M08-SO gives orthorhombic ScVO4 (No. 63) a calculated smallest direct gap of 7.913 eV. In experiments on ScVO4 (I41/amd), the optical gap is 3.49 eV (77 K, lowest band of the luminescence excitation spectrum).
DFT (r2SCAN) predicts that monoclinic Lu2AlGaN4 (No. 12) has a calculated smallest direct gap of 2.127 eV.
hybrid DFT (HSE06) gives AlBN2 (Pmc21) (-1.2% biaxial strain in the (100) plane) a calculated smallest direct gap of 6.088 eV.
M06-SX gives Mg2NiN2 (C2/m) (+3% biaxial strain in the (001) plane) (remark: doubtful) a calculated smallest direct gap of 1.307 eV.
hybrid DFT (HSE06) gives cubic RbGaH4 (No. 216) a calculated smallest direct gap of 6.088 eV.
TASK predicts that tetragonal BaO2 (No. 139) (-4.5% (110) biaxial strain) has a calculated smallest direct gap of 3.734 eV.
hybrid DFT (HSE06) predicts that perite (PbBiO2Cl) has a calculated smallest direct gap of 3.109 eV. In experiments on it, the optical gap is 2.45 eV (at an unstated temperature, by diffuse reflectance, on a powder).
hybrid DFT (HSE06) predicts that tetragonal AgInAt4 (No. 82) (-0.8% (001) biaxial strain) has a calculated smallest direct gap of 2.120 eV.
M05 gives spinel MgIn2O4 (No. 227) a calculated smallest direct gap of 4.609 eV.
hybrid DFT (HSE06) predicts that tetragonal MgZnCdHgSe4 (No. 82) has a calculated smallest direct gap of 1.647 eV.
M06 gives tetragonal BaSrTe2 (No. 123) a calculated smallest direct gap of 3.037 eV.
TPSSh gives orthorhombic InGa3PAs3 (No. 38) a calculated smallest direct gap of 0.763 eV.